Computed values

- TaRbF₆ (space group Fm-3m, no. 225): r2SCAN density 3.00 g cm⁻³, energy relative to competing phases 27 meV atom⁻¹, E_coh 5.24 eV/atom
- SrC₂O₅ (space group C2, no. 5): HSE06 calculated E_g 6.91 eV
- BiMn₂Sb (space group P-6m2, no. 187): r2SCAN ΔH_f -0.14 eV/atom
- Pd3Sb (space group Cmcm): PBEsol density 11.47 g cm⁻³, N(E_F) 0.57 per eV per atom
- Pb₂RhLa (space group Cmcm, no. 63): PBE mean atomic volume 25.8 Å³/atom
- orthorhombic NaClO₄ (space group Cmcm, no. 63): r2SCAN mean atomic volume 13.2 Å³/atom [experiment: volume = 13.58 Å³/atom (diffraction)]
- Sn₂Co₄VY (space group I4₁/amd, no. 141): a learned potential, on a structure that the potential relaxed and DFT didn't MLIP-relaxed volume (no DFT relaxation) 14.89 Å³/atom, formation energy from a machine-learning potential on its own relaxed structure without DFT relaxation -0.242 eV/atom, ML-potential decomposition energy (negative if stable, structure relaxed by the potential and not by DFT) 92 meV atom⁻¹
- Suzuki phase MgLi₆F₈, compare: mixture: BEEF-vdW against the same mixture E(compound) − E(competing-phase mixture) in BEEF-vdW 35 meV atom⁻¹